Relaxed structures from a DFT study of Li on Ce's site in CeO2 (Fm-3m)

They can include metastable forms and reference structures, such as a clean host or a free molecule. Learned potentials proposed many of the starting structures, and made any amorphous part.

A periodic cell (Ce38LiO78, charge -1), relaxed in r2SCAN:
117
Lattice="-8.1565 5.4377 8.1565 -8.1565 -8.1565 5.4377 8.1565 5.4377 8.1565" pbc="T T T"
O -1.393 -1.415 1.407
Ce -2.671 0.002 2.685
O -4.062 -4.071 4.091
O -4.066 -1.364 4.072
O -1.346 -1.361 4.116
O -1.341 1.343 4.1
O 1.352 1.34 4.114
O -4.067 1.362 4.074
Ce -2.706 -2.719 5.43
Ce -5.424 0.009 5.436
Ce 0.005 -0.002 5.444
Ce -2.708 2.704 5.431
Ce 2.713 2.695 5.427
Ce -5.442 -5.427 5.503
O -6.722 3.998 6.714
O -4.077 -4.083 6.809
O -6.799 -4.035 6.78
O -6.787 -1.361 6.788
O -4.067 -1.359 6.794
O -6.797 1.333 6.798
O -4.071 1.354 6.802
O -1.356 1.359 6.802
O 1.368 1.36 6.806
O -4.041 4.083 6.79
O -1.345 4.08 6.787
O 1.347 4.082 6.788
O 4.027 4.077 6.78
O -6.688 -6.688 6.897
O -1.355 -1.361 6.858
Ce -8.149 -5.479 8.124
Ce 0.008 2.745 8.138
Ce -5.442 -2.714 8.152
Ce -8.146 0.002 8.154
Ce -2.721 0.001 8.167
Ce -5.466 2.747 8.153
Ce 2.745 5.433 8.156
Li -8.138 5.023 8.294
O -9.514 -4.085 9.512
O -6.783 -4.088 9.507
O -4.059 -4.1 9.511
O -9.508 -1.374 9.518
O -6.792 -1.374 9.516
O -4.094 -1.384 9.508
O -9.501 1.331 9.505
O -6.775 1.325 9.512
O -4.056 1.342 9.539
O -1.342 1.389 9.491
O 1.391 1.394 9.493
O -6.747 4.023 9.548
O -4.049 4.074 9.502
O -1.347 4.092 9.51
O 1.375 4.098 9.508
O 4.076 4.096 9.497
O -1.375 -1.343 9.636
Ce -2.723 -2.831 10.831
Ce 0.058 0.081 10.8
Ce -8.146 2.741 10.839
Ce -5.469 5.433 10.835
Ce -8.143 -2.731 10.856
Ce -10.881 0.007 10.876
Ce -5.404 0.005 10.87
Ce -2.721 2.715 10.875
Ce 2.749 2.739 10.878
Ce 0.011 5.441 10.866
O -12.325 -1.357 12.226
O -9.506 -1.361 12.225
O -6.699 -1.359 12.226
O -3.786 -1.368 12.237
O -1.372 1.249 12.215
O -9.516 1.354 12.226
O -6.786 1.351 12.223
O 1.377 1.381 12.221
O -1.351 4.036 12.226
O -6.796 4.077 12.25
O -4.069 4.066 12.224
O 1.37 4.092 12.229
O -4.077 6.79 12.222
O -1.357 6.776 12.226
O 1.371 6.805 12.232
O -4.092 1.361 12.262
O -0.157 -1.551 12.44
Ce -10.876 -2.722 13.585
Ce -8.143 0.012 13.579
Ce -5.443 2.728 13.58
Ce 0.011 2.724 13.586
Ce -2.715 5.44 13.586
Ce 0.007 8.179 13.63
Ce -2.722 0.048 13.701
O -12.182 -1.366 14.933
O -9.498 -1.355 14.943
O -6.811 -1.355 14.945
O -4.139 -1.346 14.944
O -9.503 1.36 14.928
O -6.794 1.364 14.938
O -1.347 1.418 14.948
O -4.07 4.082 14.947
O -1.352 4.093 14.945
O -4.067 6.791 14.943
O -1.454 9.472 14.871
O -1.482 -1.25 15.021
O -4.064 1.365 14.974
O -6.786 4.077 14.958
O -1.344 6.788 14.954
Ce -10.86 -0.027 16.295
Ce -5.447 -0.011 16.315
Ce -8.146 2.725 16.313
Ce -2.705 2.735 16.327
Ce -5.407 5.441 16.304
Ce -2.674 8.186 16.311
O -9.504 1.352 17.62
O -6.801 1.373 17.634
O -4.085 1.352 17.68
O -6.78 4.094 17.661
O -4.059 4.076 17.664
O -4.063 6.8 17.685
Ce -5.442 2.652 19.024
O -6.884 4.072 20.406

A periodic cell (Ce19LiO40, charge -1), relaxed in r2SCAN with forces of up to 0.27 eV/Å left:
60
Lattice="-2.7188 5.4377 8.1565 8.1565 5.4377 2.7188 -8.1565 5.4377 -2.7188" pbc="T T T"
O -4.097 6.835 -1.349
Ce -2.693 2.683 -0.009
Ce -5.399 5.362 -0.047
Ce 0.017 5.439 0.016
Ce -2.663 8.213 0.019
Li -0.186 10.669 -0.016
O 1.267 1.226 0.681
O -6.792 6.793 1.071
O -4.082 4.071 1.333
O -1.364 4.122 1.329
O 1.376 4.018 1.389
O 4.094 4.135 1.388
O 1.335 6.749 1.355
O -4.07 6.783 1.356
O -4.103 9.517 1.364
O -1.392 9.486 1.409
O -1.347 6.805 1.452
O 1.473 9.397 1.477
Ce -0.093 2.739 2.685
Ce -2.724 5.462 2.731
Ce 2.699 5.46 2.729
Ce -5.425 8.16 2.678
Ce 0.01 8.2 2.723
Ce -2.677 10.891 2.69
O -1.362 4.099 4.02
O -4.068 6.828 4.037
O -9.408 9.41 3.989
O 1.327 4.072 4.114
O 1.347 6.796 4.069
O 4.045 6.786 4.066
O -6.736 9.549 4.091
O -4.056 9.523 4.086
O -1.352 9.549 4.09
O 1.369 9.529 4.135
O -4.081 12.257 4.09
O -1.342 12.262 4.135
O 6.705 6.897 4.175
O -1.367 6.806 4.334
Ce 2.729 8.158 5.432
Ce -5.419 10.914 5.44
Ce 0.001 10.886 5.419
Ce 0.02 5.372 5.48
Ce -2.776 8.189 5.472
Ce -2.721 13.637 5.484
O -4.165 6.904 6.706
O 1.36 12.271 6.686
O 1.341 6.832 6.776
O -6.73 9.542 6.776
O -1.315 9.478 6.783
O 4.101 9.547 6.77
O -4.043 9.569 6.794
O 1.407 9.56 6.819
O -4.069 12.243 6.849
O -1.361 12.183 6.828
O -1.433 6.695 7.352
Ce 0.102 8.25 8.16
Ce 2.774 10.906 8.186
Ce -0.017 13.611 8.152
O 4.054 9.492 9.465
O 1.316 12.253 9.493

A periodic cell (Ce38LiO78, charge +3), relaxed in r2SCAN with forces of up to 0.11 eV/Å left:
117
Lattice="-8.1565 5.4377 8.1565 -8.1565 -8.1565 5.4377 8.1565 5.4377 8.1565" pbc="T T T"
Li 0.057 -0.048 0.906
O -1.409 -1.412 1.424
Ce -2.691 -0.009 2.711
O -4.064 -4.087 4.113
O -4.07 -1.378 4.063
O -1.354 -1.359 4.13
O -4.061 1.344 4.067
O -1.336 1.351 4.072
O 1.37 1.353 4.074
Ce -2.705 -2.724 5.446
Ce -5.414 -0.023 5.428
Ce 0.004 -0.005 5.448
Ce -2.698 2.699 5.417
Ce 2.715 2.683 5.428
Ce -5.4 -5.412 5.538
O -6.634 3.921 6.691
O -6.739 -6.756 6.803
O -6.812 -4.057 6.769
O -4.084 -4.093 6.807
O -6.816 -1.38 6.778
O -4.081 -1.36 6.777
O -6.797 1.302 6.773
O -4.078 1.35 6.804
O -1.364 1.357 6.781
O 1.37 1.356 6.78
O -4.007 4.072 6.779
O -1.312 4.084 6.776
O 1.421 4.084 6.777
O 4.196 4.056 6.759
O -1.362 -1.368 6.882
Ce -8.156 -5.461 8.137
Ce -5.498 -2.709 8.121
Ce -2.746 0.021 8.127
Ce 0.011 2.766 8.098
Ce 2.739 5.429 8.15
Ce -8.154 0.02 8.163
Ce -5.454 2.738 8.184
Ce -2.717 5.424 8.159
O -9.526 -4.077 9.495
O -6.814 -4.082 9.499
O -4.121 -4.082 9.472
O -9.511 -1.364 9.515
O -6.817 -1.353 9.504
O -4.137 -1.364 9.47
O -9.541 1.321 9.526
O -6.805 1.34 9.508
O -4.078 1.352 9.544
O -1.357 1.407 9.464
O 1.363 1.4 9.465
O -4.055 4.072 9.505
O -1.361 4.086 9.5
O 1.365 4.087 9.495
O 4.051 4.075 9.503
O -6.749 4.031 9.61
O -1.402 -1.334 9.667
Ce -2.895 -2.747 10.703
Ce 0.012 0.164 10.694
Ce -8.149 -2.719 10.844
Ce 0.005 5.401 10.845
Ce -10.888 -0.01 10.896
Ce -5.451 0.027 10.878
Ce -8.157 2.728 10.876
Ce -2.749 2.72 10.878
Ce 2.738 2.715 10.896
Ce -5.449 5.423 10.863
O 0.518 -1.836 12.119
O -12.475 -1.381 12.243
O -9.574 -1.364 12.229
O -6.739 -1.36 12.226
O -3.867 -1.357 12.205
O -1.369 1.132 12.202
O 1.371 1.207 12.193
O -6.799 1.356 12.225
O -1.363 3.974 12.228
O 1.361 4.009 12.225
O -4.073 4.088 12.226
O -1.32 6.732 12.229
O 1.382 6.768 12.219
O -9.518 1.349 12.253
O -4.099 1.377 12.27
O -6.801 4.081 12.294
O -4.053 6.804 12.255
O -0.687 -2.24 12.589
Ce 0.099 8.097 13.549
Ce -8.151 -0.002 13.594
Ce -5.458 2.732 13.597
Ce -0.003 2.707 13.585
Ce -2.723 5.452 13.589
Ce -2.779 0.065 13.696
O -9.494 -1.368 14.947
O -6.792 -1.373 14.937
O -4.105 -1.355 14.936
O -6.809 1.354 14.944
O -1.376 1.436 14.933
O -4.076 4.08 14.945
O -1.357 4.181 14.94
O -12.183 -1.359 14.964
O -1.399 -1.295 14.966
O -9.506 1.354 14.993
O -4.083 1.359 14.976
O -6.801 4.064 15.02
O -4.07 6.772 14.992
O -1.351 7.054 14.955
Ce -10.846 -0.042 16.311
Ce -5.441 -0.029 16.289
Ce -8.159 2.707 16.328
Ce -2.704 2.748 16.322
Ce -5.412 5.423 16.297
Ce -2.738 8.139 16.416
O -6.805 1.347 17.623
O -9.552 1.323 17.741
O -4.09 1.343 17.67
O -4.057 4.054 17.673
O -4.081 6.794 17.709
O -6.775 4.113 17.761
Ce -5.386 2.611 18.985
O -9.2 1.917 20.389

A periodic cell (Ce19LiO40, charge +3), relaxed in r2SCAN with forces of up to 0.35 eV/Å left:
60
Lattice="-2.7188 5.4377 8.1565 8.1565 5.4377 2.7188 -8.1565 5.4377 -2.7188" pbc="T T T"
O -6.767 6.865 -1.356
O -4.046 4.013 -1.345
Ce -2.684 2.702 0.012
Ce -5.506 5.423 -0.047
Ce -2.865 7.948 -0.011
O -1.111 9.522 0.856
O 1.473 4.076 1.281
O -4.141 6.727 1.314
O 1.342 6.735 1.34
O -1.407 6.817 1.347
O -3.957 9.44 1.35
O -4.049 4.041 1.443
O -1.285 4.115 1.399
O -6.814 6.782 1.363
O 1.464 9.409 1.421
Ce -2.719 10.916 2.629
Ce 0.046 2.702 2.689
Ce -2.695 5.402 2.733
Ce 2.789 5.378 2.691
Ce 0.07 8.073 2.72
Ce -5.462 8.157 2.692
O -1.393 9.469 3.808
O 1.446 4.088 4.035
O -4.047 6.785 3.985
O -1.326 6.757 4.03
O 4.063 6.752 4.043
O -4.032 12.195 4.007
O -1.353 12.171 4.029
O 1.391 6.787 4.051
O 6.769 6.861 4.08
O -7.056 9.519 4.083
O -4.194 9.503 4.072
O 1.359 9.481 4.057
O -1.318 4.025 4.232
Ce -2.688 13.424 5.284
Ce 0.047 5.528 5.388
Ce -2.728 8.139 5.385
Ce 2.739 8.168 5.428
Ce -5.458 10.833 5.412
Ce 0.016 10.853 5.393
O -1.286 6.823 6.717
O -4.125 6.894 6.678
O -1.368 9.54 6.68
O 1.356 9.544 6.745
O -1.309 12.296 6.739
O -4.099 12.368 6.736
O 1.432 6.806 6.765
O -4.06 9.597 6.808
O -6.822 12.151 6.755
O 1.398 12.251 6.799
O 4.099 9.484 7.013
O -2.282 14.771 7.399
O -3.288 15.511 7.882
Li -2.674 6.474 8.119
Ce 0.017 8.135 8.082
Ce -2.699 10.873 8.126
Ce 2.706 10.97 8.078
Ce 0.039 13.526 8.231
O 1.627 9.464 9.487
O 1.335 12.186 9.494

A periodic cell (Ce38LiO78, charge +3), relaxed in r2SCAN with forces of up to 0.14 eV/Å left:
117
Lattice="-8.1565 5.4377 8.1565 -8.1565 -8.1565 5.4377 8.1565 5.4377 8.1565" pbc="T T T"
Ce -2.743 0.105 2.719
O -1.366 -1.366 3.832
O -4.062 -4.058 4.062
O -4.084 -1.318 4.096
O -4.089 1.398 4.078
O -1.392 1.368 4.098
O 1.348 1.355 4.085
Ce -5.451 -5.441 5.43
Ce -2.737 -2.715 5.42
Ce -5.426 -0.01 5.445
Ce -0.008 0.009 5.408
Ce -2.742 2.745 5.439
Ce 2.702 2.73 5.405
O -1.366 -1.368 6.688
O -6.774 -6.712 6.823
O -4.079 -4.08 6.78
O -6.806 -4.036 6.784
O -4.085 -1.362 6.791
O -6.814 -1.302 6.806
O -6.774 1.441 6.755
O -4.058 1.362 6.816
O -1.358 1.361 6.787
O 1.336 1.352 6.778
O -4.322 4.082 6.812
O -1.426 4.077 6.797
O 1.412 4.07 6.79
O 4.289 4.053 6.794
Ce -8.174 -5.426 8.148
Ce -5.463 -2.715 8.137
Ce -2.705 0.009 8.116
Ce -0.003 2.693 8.149
Ce -8.167 0.013 8.162
Ce -5.383 2.653 8.249
Ce -2.731 5.443 8.167
Ce 2.733 5.436 8.161
O -9.261 4.084 9.072
O -1.376 -1.377 9.42
O -9.528 -4.066 9.52
O -6.809 -4.083 9.515
O -4.106 -4.042 9.493
O -6.815 -1.369 9.514
O -9.512 -1.33 9.516
O -4.089 -1.335 9.513
O -6.817 1.305 9.53
O -1.376 1.347 9.506
O 1.338 1.349 9.505
O -4.096 1.355 9.525
O 4.187 4.045 9.53
O -4.033 4.065 9.522
O -1.329 4.064 9.503
O 1.406 4.065 9.503
O -9.564 1.402 9.554
O -6.662 3.964 9.63
Ce -2.783 -2.599 10.811
Ce 0.002 5.391 10.825
Ce -5.466 5.475 10.847
Ce -8.16 -2.716 10.871
Ce -10.854 -0.004 10.904
Ce -5.454 -0.028 10.9
Ce -0.01 -0.008 10.877
Ce -8.083 2.653 10.938
Ce -2.707 2.705 10.892
Ce 2.706 2.718 10.903
O -1.438 -1.31 12.133
O -12.193 -1.35 12.229
O -9.506 -1.366 12.241
O -6.81 -1.378 12.246
O -4.13 -1.376 12.23
O -4.078 1.353 12.239
O -1.345 1.373 12.241
O 1.36 1.37 12.231
O -4.084 4.088 12.238
O -1.371 4.079 12.232
O 1.36 4.075 12.229
O -4.092 6.821 12.229
O -1.359 6.761 12.199
O 1.346 6.765 12.196
O -6.788 1.339 12.268
O -9.487 1.351 12.297
O -6.806 4.056 12.252
Ce 0.001 7.993 13.45
Li 0.023 -1.667 13.592
Ce -8.16 -0.035 13.635
Ce -2.713 0.006 13.587
Ce -5.423 2.715 13.609
Ce -0.003 2.734 13.588
Ce -2.752 5.413 13.568
O -9.533 -1.371 14.949
O -6.8 -1.375 14.942
O -1.363 1.425 14.948
O -6.825 4.066 14.949
O -4.093 4.065 14.947
O -1.407 6.957 14.931
O -12.227 -1.363 14.951
O -4.118 -1.367 14.96
O -1.424 -1.272 14.984
O -6.805 1.356 15.032
O -4.082 1.352 14.963
O -1.371 4.17 14.955
O -4.133 6.76 14.952
O -9.526 1.355 15.054
O 0.432 9.314 15.598
O -0.551 10.071 16.102
Ce -10.913 0.012 16.311
Ce -5.43 0.026 16.32
Ce -8.169 2.712 16.325
Ce -2.714 2.733 16.312
Ce -5.505 5.407 16.291
Ce -2.891 7.991 16.338
O -6.817 4.057 17.632
O -4.072 1.401 17.672
O -4.091 4.097 17.677
O -4.13 6.769 17.663
O -9.534 1.334 17.906
O -6.796 1.326 17.853
Ce -5.408 2.832 19.002
O -6.75 4.097 20.332

A periodic cell (Ce38LiO78, atomic moments summing to 0.9 μB), relaxed in r2SCAN with forces of up to 0.12 eV/Å left:
117
Lattice="-8.1565 5.4377 8.1565 -8.1565 -8.1565 5.4377 8.1565 5.4377 8.1565" pbc="T T T"
O -1.398 -1.431 1.404
Ce -2.679 -0.009 2.684
O 1.375 1.351 3.893
O -4.031 -4.049 4.091
O -4.062 -1.363 4.078
O -1.322 -1.342 4.093
O -4.059 1.35 4.08
O -1.334 1.362 4.154
O -7.12 -7.113 5.173
Ce -2.668 -2.682 5.439
Ce -5.422 -0.008 5.436
Ce 0.013 -0.004 5.45
Ce 2.737 2.712 5.429
Ce -5.306 -5.313 5.463
Ce -2.71 2.687 5.464
O -6.858 -6.856 6.464
O 1.372 1.353 6.73
O -6.725 4.055 6.742
O -6.759 -4.132 6.82
O -4.03 -4.043 6.808
O -6.784 -1.391 6.806
O -1.341 -1.356 6.785
O -4.068 -1.349 6.805
O -6.793 1.341 6.81
O -4.079 1.357 6.8
O -1.352 1.354 6.835
O -4.032 4.075 6.818
O -1.346 4.082 6.809
O 1.36 4.068 6.804
O 4.061 4.072 6.795
Ce 0.003 2.734 8.149
Ce -8.246 -5.409 8.196
Ce -5.43 -2.716 8.192
Ce -8.15 -0.007 8.168
Ce -2.739 -0.003 8.16
Ce -5.47 2.734 8.176
Ce -2.724 5.44 8.175
Ce 2.721 5.423 8.156
O -9.528 -4.087 9.521
O -6.814 -4.081 9.544
O -4.076 -4.102 9.52
O -9.511 -1.379 9.53
O -6.788 -1.378 9.529
O -4.077 -1.361 9.527
O -1.355 -1.345 9.465
O -9.52 1.317 9.524
O -6.807 1.329 9.515
O -4.087 1.369 9.531
O -1.379 1.369 9.537
O 1.338 1.361 9.472
O -4.038 4.094 9.533
O -1.352 4.085 9.52
O 1.355 4.071 9.528
O 4.058 4.058 9.514
O -6.706 4.009 9.628
Ce -0.103 0.044 10.848
Ce -8.154 -2.721 10.893
Ce -2.677 -2.723 10.927
Ce -10.867 -0.003 10.866
Ce -5.429 -0.001 10.89
Ce -8.147 2.732 10.857
Ce -2.716 2.721 10.893
Ce 2.731 2.72 10.862
Ce -5.4 5.337 10.925
Ce -0.001 5.432 10.887
O -1.387 -1.255 12.135
O -9.574 -1.358 12.247
O -6.824 -1.362 12.243
O -12.379 -1.346 12.236
O 1.395 1.21 12.221
O -9.499 1.361 12.243
O -6.773 1.354 12.244
O -1.337 1.415 12.248
O 1.372 4.013 12.24
O -4.068 4.051 12.245
O -1.352 6.811 12.247
O 1.376 6.756 12.24
O -4.087 -1.379 12.25
O -4.059 1.342 12.251
O -6.765 4.075 12.34
O -1.346 4.099 12.251
O -4.062 6.763 12.266
Ce -8.157 0.01 13.6
Ce -2.68 -0.045 13.604
Ce -5.422 2.681 13.631
Ce 0.016 2.711 13.607
Ce -2.7 5.444 13.626
Ce 0.006 8.173 13.635
O -4.109 -1.39 14.943
O -6.786 1.348 14.948
O -1.403 9.445 14.914
O -9.544 -1.36 14.967
O -6.82 -1.368 14.96
O -12.285 -1.335 14.982
O -4.06 1.34 14.977
O -9.488 1.362 14.968
O -1.331 1.405 14.959
O -4.072 4.073 14.963
O -1.346 4.074 14.959
O -4.079 6.786 14.977
O -1.345 6.769 14.971
O -1.441 -1.238 15.087
O -6.783 4.071 15.091
Ce -10.857 -0.003 16.343
Ce -5.429 -0.042 16.305
Ce -8.154 2.705 16.347
Ce -2.715 2.724 16.307
Ce -5.422 5.436 16.343
Ce -2.694 8.173 16.318
Li -0.179 10.292 16.297
O -6.775 1.334 17.638
O -4.073 1.332 17.694
O -9.498 1.373 17.67
O -4.066 4.045 17.661
O -4.095 6.768 17.701
O -6.797 4.06 17.962
Ce -5.388 2.597 19.012

A periodic cell (Ce38LiO78, charge +2, atomic moments summing to 2.6 μB), relaxed in r2SCAN:
117
Lattice="-8.1565 5.4377 8.1565 -8.1565 -8.1565 5.4377 8.1565 5.4377 8.1565" pbc="T T T"
O -1.309 -1.339 1.437
Ce -2.778 -0.073 2.813
O -1.359 1.359 3.836
O -4.096 -4.087 4.083
O -4.095 -1.376 4.088
O -4.087 1.328 4.105
O 1.352 1.382 4.132
O -1.397 -1.366 4.167
Ce -5.462 -5.463 5.436
Ce -0.007 0.003 5.446
Ce -2.72 2.732 5.422
Ce -2.731 -2.751 5.477
Ce -5.463 -0.004 5.457
Ce 2.72 2.709 5.465
O -1.365 1.361 6.697
O -6.708 4.017 6.744
O -4.091 -4.091 6.811
O -6.813 -4.043 6.796
O -6.81 -1.366 6.795
O -4.081 -1.357 6.8
O -6.806 1.332 6.807
O -4.079 1.36 6.81
O 1.359 1.365 6.818
O -4.033 4.075 6.782
O -1.347 4.079 6.797
O 1.359 4.095 6.807
O 4.035 4.097 6.817
O -6.778 -6.734 6.866
O -1.364 -1.357 6.919
Ce -5.431 -2.702 8.145
Ce -5.451 2.708 8.105
Ce 0.005 2.742 8.135
Li -7.413 5.328 8.051
Ce -8.051 -5.373 8.208
Ce -8.161 -0.009 8.163
Ce -2.723 0.002 8.175
O -9.484 -4.059 9.533
O -6.776 -4.066 9.52
O -4.073 -4.099 9.527
O -6.797 -1.351 9.519
O -4.084 -1.386 9.501
O -9.52 -1.349 9.52
O -4.051 1.336 9.521
O -9.507 1.379 9.521
O -6.778 1.355 9.527
O -1.326 1.368 9.456
O 1.385 1.376 9.522
O -6.859 4.072 9.521
O -4.147 4.062 9.511
O -1.382 4.081 9.515
O 1.375 4.093 9.513
O 4.117 4.096 9.536
O -1.35 -1.368 9.779
Ce -2.767 -2.831 10.827
Ce -5.445 0.003 10.848
Ce 0.105 0.05 10.819
Ce -2.731 2.733 10.839
Ce -8.149 -2.701 10.895
Ce -10.881 0.01 10.881
Ce -8.164 2.697 10.897
Ce 2.729 2.718 10.876
Ce 0.008 5.434 10.883
Ce -5.457 5.477 10.88
O -12.232 -1.367 12.242
O -9.491 -1.358 12.239
O -6.727 -1.353 12.243
O -3.929 -1.315 12.232
O -1.408 1.211 12.206
O -9.535 1.352 12.245
O -6.819 1.366 12.241
O -4.142 1.425 12.229
O 1.342 1.389 12.232
O -1.364 4.01 12.229
O -6.822 4.105 12.232
O -4.086 4.102 12.223
O 1.347 4.084 12.239
O -4.092 6.797 12.231
O -1.366 6.762 12.238
O 1.355 6.811 12.241
O -1.103 -1.661 12.931
Ce -10.876 -2.719 13.582
Ce -5.412 -2.711 13.603
Ce -8.147 0.008 13.603
Ce -2.914 0.2 13.592
Ce -0.005 2.704 13.587
Ce -5.496 2.784 13.594
Ce -2.722 5.426 13.583
Ce 0.001 8.177 13.623
O -1.108 -1.696 14.204
O -12.22 -1.377 14.948
O -9.522 1.353 14.943
O -6.813 4.097 14.932
O -4.058 6.82 14.947
O -1.457 9.449 14.854
O -9.481 -1.365 14.956
O -6.725 -1.355 14.962
O -3.925 -1.313 14.981
O -1.399 1.194 14.962
O -6.82 1.37 14.967
O -4.138 1.427 14.953
O -1.364 3.999 14.952
O -4.082 4.108 14.955
O -1.352 6.753 14.966
Ce -10.868 -0.03 16.3
Ce -5.454 0.005 16.344
Ce -8.154 2.71 16.335
Ce -2.718 2.733 16.345
Ce -5.408 5.451 16.306
Ce -2.67 8.167 16.288
O -9.523 1.344 17.624
O -6.785 4.103 17.631
O -4.067 1.342 17.665
O -6.8 1.375 17.661
O -4.067 4.075 17.672
O -4.063 6.81 17.668
Ce -5.451 2.716 19.048
O -6.788 4.121 20.34

A periodic cell (Ce19LiO40, charge +3), relaxed in HSE06 with forces of up to 0.19 eV/Å left:
60
Lattice="-2.7188 5.4377 8.1565 8.1565 5.4377 2.7188 -8.1565 5.4377 -2.7188" pbc="T T T"
O -4.229 4.135 -1.364
O -4.15 6.817 -1.33
O -6.856 6.929 -1.259
Ce -2.821 8.082 -0.103
Ce -2.949 2.981 -0.005
Ce -5.593 5.521 0.017
Ce -0.038 5.463 -0.001
O -0.984 10.314 1.068
O -4.181 4.175 1.336
O -1.444 4.076 1.394
O 3.938 4.09 1.37
O 1.28 4.172 1.362
O 1.449 6.827 1.35
O -6.844 6.858 1.424
O -1.339 7.011 1.355
O 1.238 9.543 1.417
O -3.857 9.568 1.367
O -4.12 6.843 1.466
Ce 2.799 5.475 2.706
Ce 0.103 2.885 2.819
Ce -2.723 5.494 2.763
Ce -5.44 8.146 2.786
Ce 0.114 8.101 2.777
Ce -2.924 10.926 2.932
O 6.995 6.117 3.551
O -1.409 12.289 3.896
O -9.436 9.47 4.033
O -1.419 9.526 3.986
O -1.331 4.149 4.099
O 1.469 4.115 4.086
O -1.312 6.82 4.063
O 1.441 6.843 4.07
O 4.214 6.886 4.144
O -6.781 9.495 4.089
O -4.121 9.558 4.112
O 1.297 9.557 4.129
O -4.163 12.272 4.158
O -4.069 6.816 4.328
Li -10.022 10.793 5.275
Ce -2.614 8.216 5.397
Ce -0.039 10.925 5.417
Ce -0.011 5.457 5.482
Ce 2.689 8.202 5.47
Ce -5.526 10.881 5.459
Ce -2.742 13.68 5.477
O 4.088 9.56 6.721
O -1.426 12.253 6.739
O 1.304 6.782 6.821
O -1.38 6.877 6.751
O -4.163 9.342 6.805
O 1.335 9.505 6.812
O -1.403 9.581 6.765
O -4.146 12.09 6.847
O 1.312 12.208 6.796
O -3.836 6.482 7.757
Ce 2.617 10.752 8.114
Ce -0.051 13.603 8.084
Ce -0.125 8.152 8.163
O 3.854 9.325 9.354
O 1.541 12.25 9.536

A periodic cell (Ce19LiO40, charge +3), relaxed in HSE06 with forces of up to 0.12 eV/Å left:
60
Lattice="-2.7188 5.4377 8.1565 8.1565 5.4377 2.7188 -8.1565 5.4377 -2.7188" pbc="T T T"
O -4.296 4.131 -1.347
O -4.098 6.833 -1.311
O -6.8 6.962 -1.238
O -1.211 1.042 -0.329
Ce -2.775 8.133 -0.096
Ce -2.965 2.961 -0.015
Ce -0.031 5.462 0.002
Ce -5.527 5.603 0.068
O -0.99 10.231 1.113
O -4.159 4.196 1.346
O -1.437 4.07 1.383
O 3.957 4.098 1.375
O 1.291 4.198 1.363
O -6.829 6.87 1.434
O 1.434 6.863 1.363
O -1.336 7.012 1.367
O -3.901 9.579 1.382
O 1.315 9.589 1.369
O -4.108 6.859 1.461
Ce 2.78 5.483 2.703
Ce 0.106 2.879 2.802
Ce -2.724 5.473 2.765
Ce 0.077 8.075 2.81
Ce -5.417 8.177 2.777
Ce -2.905 10.916 2.907
O 6.893 6.075 3.636
O -1.396 12.268 3.889
O -9.436 9.457 4.017
O -1.411 9.497 4.005
O -1.334 4.137 4.088
O 1.455 4.118 4.082
O -1.322 6.805 4.054
O 1.397 6.841 4.083
O 4.156 6.901 4.135
O -6.765 9.487 4.089
O -4.104 9.565 4.114
O 1.308 9.554 4.096
O -4.148 12.262 4.147
O -4.069 6.814 4.342
Li -10.131 10.836 5.195
Ce -2.622 8.204 5.416
Ce -0.037 10.902 5.4
Ce -0.015 5.453 5.49
Ce 2.688 8.2 5.47
Ce -5.516 10.892 5.462
Ce -2.731 13.661 5.457
O -1.351 6.876 6.728
O 4.083 9.551 6.716
O -1.394 12.233 6.728
O 1.326 6.779 6.839
O -4.2 9.339 6.796
O 1.33 9.507 6.804
O -1.416 9.57 6.772
O -4.115 12.096 6.848
O 1.328 12.201 6.778
Ce -0.013 13.556 8.031
Ce 2.629 10.755 8.116
Ce -0.111 8.15 8.161
O 3.87 9.32 9.333
O 1.506 12.258 9.505

A periodic cell (Ce19LiO40, charge +2, net moment 3 μB), relaxed in HSE06 with forces of up to 0.35 eV/Å left:
60
Lattice="-2.7188 5.4377 8.1565 8.1565 5.4377 2.7188 -8.1565 5.4377 -2.7188" pbc="T T T"
O -4.259 6.821 -1.35
Ce -2.637 2.693 -0.027
Ce 0.022 5.435 0.007
Ce -5.355 5.294 0.061
Ce -2.715 8.101 0.135
Li -0.377 10.311 0.322
O 1.096 1.092 0.492
O -6.812 6.761 1.064
O -1.311 4.07 1.311
O -4.14 9.509 1.333
O 1.496 3.953 1.377
O -4.048 4.055 1.381
O -4.055 6.763 1.361
O 1.353 6.755 1.351
O -1.333 6.731 1.474
O -1.472 9.36 1.478
O 1.421 9.462 1.466
Ce -0.108 2.755 2.74
Ce 2.762 5.485 2.719
Ce -5.453 8.188 2.665
Ce 0.028 8.159 2.749
Ce -2.686 10.905 2.67
Ce -2.705 5.441 2.751
O -1.342 4.092 4.009
O 4.119 6.79 4.044
O -4.058 6.869 3.992
O -9.529 9.459 3.983
O -4.103 9.564 4.044
O 1.323 4.071 4.099
O 1.418 6.762 4.054
O -6.808 9.595 4.091
O -1.35 9.597 4.083
O -4.141 12.268 4.085
O -1.375 12.279 4.122
O 6.817 6.824 4.15
O 1.382 9.478 4.153
O -1.332 6.821 4.347
Ce -2.806 8.325 5.344
Ce 0.074 5.36 5.37
Ce 2.758 8.152 5.438
Ce -0.003 10.897 5.397
Ce -2.712 13.591 5.447
Ce -5.48 10.925 5.452
O -4.127 7.032 6.634
O 1.36 12.33 6.666
O 1.226 6.9 6.779
O -1.283 9.378 6.785
O -6.735 9.529 6.8
O 4.123 9.565 6.822
O -4.031 9.674 6.758
O 1.449 9.659 6.81
O -1.376 12.16 6.812
O -4.152 12.335 6.853
O -1.647 6.51 7.447
Ce 2.812 11.063 8.108
Ce 0.301 8.44 8.173
Ce -0.051 13.637 8.161
O 1.634 9.57 9.508
O 1.334 12.26 9.461
O 4.218 9.645 9.556
